When a C atom occupying a Si lattice site in alpha-cristobalite SiO2 (No. 92) (1 in 16) is calculated with DD-PBE0, the computed widest gap near the Fermi level is 10.45 eV and the computed gap between filled and empty levels is 10.45 eV. Experiment gives undoped SiO2 (amorphous, fused silica) a band gap of 9.0 eV (298 K). We ran hybrid DFT (HSE06) on a Cl atom occupying an O lattice site (site 3 of 4) in shortite Na2Ca2C3O9 (5.56% Cl) and found that its computed widest gap near the Fermi level is 3.248 eV, its computed gap between filled and empty levels is 3.248 eV, its net spin moment of the cell is 1 μB and its largest spin moment on one atom is 0.214 μB. When undoped Na2Ca2C3O9 (Amm2) is measured, the optical gap is 6.05 eV (powder, UV cutoff edge in diffuse reflectance). When sodalite-type Mg4P6N12S is calculated with DD-RSH-CAM, the computed widest gap near the Fermi level is 7.583 eV and the computed gap between filled and empty levels is 7.583 eV. When a F atom occupying an O lattice site (next to 3 Ge) in ordered Ge0.5Si0.5O2 (No. 47) (1 in 32) is calculated with DFT (PBEsol), the computed widest gap near the Fermi level is 2.464 eV and the computed gap between filled and empty levels is 0.000 eV. When LuF3 (No. 221) is calculated with DD-RSH-CAM, the computed widest gap near the Fermi level is 13.96 eV and the computed gap between filled and empty levels is 13.96 eV. We ran HSE06+D3(BJ) on Ga8TeSe3S4 (No. 6) and found that its computed widest gap near the Fermi level is 1.852 eV and its computed gap between filled and empty levels is 1.852 eV. We ran OFR2 on InGa3Al2N6 (No. 25) and found that its computed widest gap near the Fermi level is 1.426 eV and its computed gap between filled and empty levels is 1.426 eV. We ran hybrid DFT (HSE06) on Bi substituting for Te (site 2 of 2) in Ge6SSe3Te2 (P1) (1 in 8) (remark: doubtful: the cells may differ in a second way, such as a distortion that only some of them made, so their differences needn't come from the stated change) and found that its computed widest gap near the Fermi level is 0.318 eV.